HfLaKO₄ (space group P4/nmm) by MACE-MPA-0 (machine-learned potential) => lowest ω_opt(Γ) (< 0 if imaginary) 37.68 cm^-1
NbTiBa₂O₆ (space group P4/mmm) by PBEsol => lowest ω_opt(Γ) (< 0 if imaginary) 105.0 cm^-1
51R-SiC, +1.5% uniaxial strain along [0001], other dimensions held by r2SCAN => ΔE vs. the undeformed cell 4.076 meV atom⁻¹, tension-positive uniaxial stress 8.325 GPa
Mn₂Sr₂O₅ (space group P4/mmm), started as P4/mmm by LDA (remark: not the ground state) => total magnetic moment per atom 0.77 μB per atom
VW₃S₈ (space group P6̄m2) by rev-vdW-DF2 => total magnetic moment per atom 0.06 μB per atom
NbMo2N3 (space group P63/mmc) by PBEsol => formation energy per atom -0.83 eV per atom
Mo₂TiHfC₄ (space group C2/m), -1% uniaxial strain along [010] by PET-MAD-S 1.6 (machine-learned potential) => ΔE vs. the undeformed cell 1.249 meV atom⁻¹, tension-positive uniaxial stress -3.622 GPa
VW3Ge2Si6 (space group Cm) by PBEsol => V/N 13.6 Å3/atom
GaBP₂ (space group P3m1) by HSE06@PBE => computed min. direct gap 1.859 eV
zinc-blende MnTe, at 3 GPa by PET-OMat-S (machine-learned potential) => V/N 29.7 Å3/atom [lab value: MnTe (P63/mmc) at ambient pressure: volume = 24.89 Å³/atom (diffraction)]
Cu2InAlO4 (space group P2/m), -0.75% uniaxial strain along [010] by PBEsol => ΔE vs. the undeformed cell 0.437 meV atom⁻¹, tension-positive uniaxial stress -1.341 GPa
2H-MoTe2 (space group P63/mmc) by GW (G0W0 from LDA) => computed min. direct gap 1.254 eV [lab value: smallest direct gap = 1.06 eV (roughly, as the A exciton's energy, at an unstated temperature, by spectroscopic ellipsometry, on exfoliated multilayer flakes)]